DFT results

Within DFT (PBEsol), Sr2SeTe [R-3m] is found to have a formation enthalpy of -1.9 eV/atom.
AgCuCdGeSe4 [I-4] was studied in PET-OMat-S (machine-learned potential), where its bulk modulus equals 51 GPa.
Sn2AsI [R-3m, No. 166] (cell parameters taken from Pb2AsI) was studied in DFT (PBEsol), where its min. optical phonon freq. at Γ (imag. as negative) equals 27.89 cm^-1.
Within rVV10, Al2Cl2I3Br [P1] is found to have a harmonic average of the effective mass of holes over crystal directions of 1.508 mₑ, a G_Hill of 8.72 GPa, an aggregate Young's modulus Y (VRH) of 22.58 GPa, a highest phonon frequency at q = 0 for the cell used in the calculation of 345.6 cm^-1, a mixing energy relative to AlClBr2 and AlClI2 in the P1 structure of 8.853 meV/atom and a Poisson's ratio (Voigt–Reuss–Hill average) of 0.295.
Within hybrid DFT (HSE06), Ir3ZnGa2 [P4/mmm] is found to have a mean atomic volume of 14 A^3/atom.
CuSe2 [P63/mmc] was studied in SCAN+rVV10, where its mean atomic volume equals 20 A^3/atom. Measurements on CuSe2 (Pnnm) find a volume of 19.43 Å³/atom (diffraction).
Within DFT (PBEsol), CoTiSi [P-62m, No. 189] (under uniaxial strain of +2.4% in the [11-20] direction, other dimensions fixed) is found to have a min. optical phonon freq. at Γ (imag. as negative) of 92.02 cm^-1.
Within DFT (PBEsol), Cd4Mg2Se3STe2 [P1, No. 1] (remark: doubtful) is found to have a static dielectric constant κ of 10.
Within r2SCAN+D3(BJ), HfGe5N8 [I-4, No. 82] is found to have a harmonic average of the effective mass of holes over crystal directions of 1.128 mₑ and a highest phonon frequency at q = 0 for the cell used in the calculation of 884.1 cm^-1.
GeZr2S3Se3 [P3m1, No. 156] (biaxial ε_∥ = -0.75%, (10-10) plane) was studied in rVV10, where its min. optical phonon freq. at Γ (imag. as negative) equals 22.55 cm^-1.
Within DFT (r2SCAN), CoFe2 [P-3m1, No. 164] is found to have a net magnetization of 2.4 μB per atom.
Pd2B [Pnnm] (-2.4% biaxial strain in the (100) plane) was studied in SCAN, where its density of states within about 0.2 eV of the Fermi energy equals 0.252 states/eV per atom.